AlCl2Br (C2/m); HSE06+D3; calculated E$_{g}$ (direct) 5.981 eV
ordered AlAs$_{0.8}$Sb$_{0.2}$ (#82); GFN1-xTB (tight binding); G$_{VRH}$ 25.99 GPa; isotropic Young's modulus in the Voigt–Reuss–Hill (VRH) scheme 69.18 GPa; elastic modulus C$_{11}$ 96.79 GPa; elastic modulus C$_{12}$ 50.29 GPa; elastic modulus C$_{13}$ 57.45 GPa; elastic modulus C$_{33}$ 89.27 GPa
YTaPb (P4/nmm); BEEF-vdW; formation enthalpy -0.1 eV per atom
PS$_{2}$Y$_{3}$ (#12), C2/m ordered phase; MS2 (remark: doubtful: it includes the strain energy of another functional's geometry); formation enthalpy -2.1 eV per atom
InTe2 (P-3m1), -0.5% biaxial strain in the (10-10) plane; HSEsol; calculated energy gap 0.0 eV
Au$_{9}$In$_{4}$ (#215), under biaxial strain of +3% in the (001) plane; WC; D(E) averaged from about 0.4 eV below to about 0.4 eV above E$_{F}$ 0.268 states/eV per atom
GeSe3 (P21/m); rev-vdW-DF2; V/N 25 Å³ per atom
MoPtCo6 (P4/mmm); DFT (LDA); D(E) averaged from about 0.2 eV below to about 0.2 eV above E$_{F}$ 1.378 states/eV per atom; spin polarization near E$_{F}$ -14.18 %; maximum site-projected spin moment 1.139 μB
PbCr3SnO9 (Cc); DFT (r2SCAN); maximum site-projected spin moment 2.860 μB
Fe$_{3}$Se$_{4}$ (#12), uniaxial ε_[100] = -3%, ε$_{⊥}$ = 0; DFT (PBEsol); magnetization M 0.3 μB/atom; vs measured: unstrained Fe3Se4 (C2/m): saturation moment per atom 0.09857 μB (experimental value quoted from Adachi 1961)
Br$_{2}$F$_{2}$Ru (#65); r²SCAN+rVV10 (remark: not the ground state); V/N 20 Å³ per atom
AgCl$_{4}$Cu$_{2}$ (#111), P = 4 GPa; PET-MAD-S 1.6 (machine-learned potential); V/N 21 Å³ per atom
Al$_{8}$CN$_{4}$S$_{2}$Si (#38), uniaxially strained by -4.5% along [100]; DFT (PBEsol); V/N 14 Å³ per atom
Ti8Fe6CoIr (I4/mmm); r²SCAN+rVV10 (remark: doubtful); calculated energy gap 0.0 eV
BaB2O3F2 (P31m), on the lattice of PbB2O3F2; r²SCAN+rVV10; orientationally averaged effective hole mass (harmonic average) 1.877 mₑ
B2AsBi (R3m), on the lattice of B2AsSb; PET-MAD-S 1.6 (machine-learned potential); G$_{VRH}$ 91.91 GPa; isotropic Young's modulus in the Voigt–Reuss–Hill (VRH) scheme 226.7 GPa; elastic modulus C$_{11}$ 271.2 GPa; elastic modulus C$_{12}$ 78.06 GPa; elastic modulus C$_{13}$ 64.25 GPa; elastic modulus C$_{33}$ 322.1 GPa
CrB-type SiZr, uniaxially strained by -3% along [001]; DFT (PBEsol); D(E) averaged from about 0.2 eV below to about 0.2 eV above E$_{F}$ 0.259 states/eV per atom; mean carrier speed at the Fermi energy 5.089 10⁵ m/s; elastic strain energy 9.830 meV atom⁻¹; uniaxial stress (tension positive) -6.236 GPa
ordered In$_{0.6}$Al$_{0.4}$P (#166); WC; formation enthalpy -0.2 eV per atom
C3H6N8O6 (P-1); r²SCAN+rVV10 (remark: doubtful); orientationally averaged effective hole mass (harmonic average) 5.180 mₑ
Ru3Ni2Cu (P4mm), -2.25% biaxial strain in the (001) plane; DFT (r2SCAN); relative change in the (001) interplanar spacing 3.107 %
Ti2Pt3S3Se7 (P3m1), +1.8% shear strain between [11-20] and [1-100]; r²SCAN+D3(BJ); D(E) averaged from about 0.4 eV below to about 0.4 eV above E$_{F}$ 0.221 states/eV per atom; elastic strain energy 1.115 meV atom⁻¹; tangential stress 0.955 GPa
Fe$_{2}$MgMnN (#123), under biaxial strain of +2% in the (001) plane; DFT (r2SCAN) (remark: doubtful: it relaxed to a cell whose proportions differ from the given one's by over 8%); magnetization M 1.6 μB/atom
Fe$_{2}$Pt$_{4}$S$_{3}$Se (#8); DFT (r2SCAN); crystallographic density D$_{x}$ 11.67 g/cm^3; average nearest-neighbor distance ⟨d$_{NN}$⟩ 2.230 Å; a 11.65 Å; unit-cell edge length b 5.177 Å; c 5.784 Å; interaxial angle β in the conventional cell 119.4 degrees
Cl$_{2}$H$_{8}$HgN$_{4}$ (#12), keeping the ZnN$_{4}$H$_{8}$Cl$_{2}$ lattice; DD-r²SCANH; E$_{onset}$ (α = 10 μm⁻¹) 6.981 eV; R(589 nm) 7.490 %; RI at 589 nm 1.754; optical constant k at λ = 589 nm 0.000; RI at 193 nm 2.074; optical constant k at λ = 193 nm 0.052